{"compound": "CrMoN2", "space_group": "Pmm2, #25", "method": "MACE-MPA-0 (machine-learned potential)", "bulk modulus [GPa]": 346}
{"compound": "Co2AlSb", "space_group": "Pmn21, #31", "method": "r2SCAN+rVV10", "density of states within about 0.2 eV of the Fermi level [states/eV per atom]": 0.684}
{"compound": "α-TiO", "system": "-3% equibiaxial strain in (001)", "method": "PBE", "remark": "doubtful: the average over energy may be far from the value at the Fermi level itself, and can even change the other way", "density of states within about 0.2 eV of the Fermi level [states/eV per atom]": 0.349}
{"compound": "PbCdSSe", "space_group": "P4/mmm, #123", "method": "SevenNet-l3i5 (machine-learned potential)", "elastic constant C44 [GPa]": 18.66, "Poisson's ratio (Hill average)": 0.299, "longitudinal speed of sound in a polycrystal [km/s]": 3.640, "transverse speed of sound in a polycrystal [km/s]": 1.950, "elastic Debye temperature [K]": 219.8}
{"compound": "wurtzite GaN", "space_group": "P63mc", "method": "PBEsol", "bulk modulus [GPa]": 189, "measured": "bulk modulus = 210 GPa (isotropic average of measured elastic constants)"}
{"compound": "MgZnO2", "space_group": "P3m1", "system": "+3% uniaxial strain along [11-20]", "method": "rigid-ion Morse (force field)", "volume [Å³ per atom]": 11.9}
{"compound": "LuNi2Si2", "space_group": "I4/mmm, #139", "system": "-3% equibiaxial strain in (001)", "method": "r2SCAN", "strain normal to the (001) plane [%]": 2.976}
{"compound": "ZnVCrO4", "space_group": "Imma, #74", "method": "PBEsol", "density [g/cm³]": 5.409, "mean distance to the nearest neighbour [Å]": 1.957, "lattice constant a [Å]": 5.786, "lattice constant b [Å]": 5.954, "lattice constant c [Å]": 8.282, "mean distance from the Zn site to its 4 nearest neighbours [Å]": 1.945}
{"compound": "SrIn2P2", "space_group": "P63/mmc, #194", "method": "PBE", "calculated band gap [eV]": 0.39}
{"compound": "CdSiCS", "space_group": "P3m1, #156", "method": "GW (G₀W₀@PBEsol)", "calculated band gap [eV]": 1.45}
{"compound": "Hf2AgCd", "space_group": "P4mm, #99", "method": "PBE", "lattice constant a [Å]": 3.200, "lattice constant c [Å]": 8.159, "density [g/cm³]": 11.47, "mean distance to the nearest neighbour [Å]": 2.988, "shortest distance from Ag to its first shell of neighbours [Å]": 2.942, "longest distance from Ag to its first shell of neighbours [Å]": 3.200}
{"compound": "ordered Ge0.75Si0.25", "space_group": "P3m1, #156", "method": "PBEsol", "formation energy [eV per atom]": 0.02}
{"compound": "TlBiI4", "space_group": "Cmmm, #65", "method": "PBEsol", "remark": "without LO-TO splitting", "highest zone-center phonon [cm⁻¹]": 123}
{"compound": "ordered In0.5Ga0.5P", "space_group": "P3m1, #156", "method": "GFN1-xTB (tight binding)", "remark": "without LO-TO splitting", "highest zone-center phonon [cm⁻¹]": 370, "measured": "In0.5Ga0.5P (alloy, F-43m): highest zone-centre phonon = 372 cm⁻¹ (infrared transmission)"}
{"compound": "BaAl2HfO6", "space_group": "R32", "method": "HSE06@PBE", "calculated band gap [eV]": 5.05}
{"compound": "ordered Zr0.25Ti0.75O2", "space_group": "Cm, #8", "system": "+1.6% equibiaxial strain in (100)", "method": "LDA", "remark": "doubtful", "hole mass (harmonic mean over directions) [m_e]": 4.918}
{"compound": "ordered W0.75Mo0.25S0.5Te1.5", "space_group": "Pm, #6", "method": "vdW-DF-cx", "density of states within about 0.4 eV of the Fermi level [states/eV per atom]": 0.305}
{"compound": "ordered NiGe0.5Si0.5", "space_group": "P21, #4", "method": "PBE", "mean distance from the Ni site to its 13 nearest neighbours [Å]": 2.656}
{"compound": "CsVI3", "space_group": "P63/mmc, #194", "system": "FM spin arrangement", "method": "r2SCAN", "lattice constant a [Å]": 8.216, "lattice constant c [Å]": 6.943, "density [g/cm³]": 4.619, "mean distance to the nearest neighbour [Å]": 3.116, "measured": "CsVI3 (BaNiO3 type, P63/mmc): a = 8.124, c = 6.774 Å (293 K, neutron powder diffraction)"}
{"compound": "CsBr", "space_group": "F-43m, #216", "method": "LDA", "remark": "doubtful: it includes the strain energy of another functional's geometry", "energy relative to the rocksalt structure [meV/atom]": 154.7}
{"compound": "Sc2CN", "space_group": "P4/mmm, #123", "method": "PET-MAD-S 1.6 (machine-learned potential)", "lowest optical phonon at the zone centre (negative if imaginary) [cm⁻¹]": 241.7}
{"compound": "TiSi5N8", "space_group": "I-4, #82", "method": "PET-OMat-S (machine-learned potential)", "formation energy [eV per atom]": -1.06}
{"compound": "GaNbO4", "space_group": "P21/c, #14", "method": "r2SCAN", "hole mass (harmonic mean over directions) [m_e]": 1.574}
{"compound": "AuMg3", "space_group": "P63/mmc, #194", "system": "in the unit cell of AuHg3", "method": "PBE+D3(BJ)", "mean distance to the nearest neighbour [Å]": 2.930, "mean distance from the Mg site to its 12 nearest neighbours [Å]": 3.140}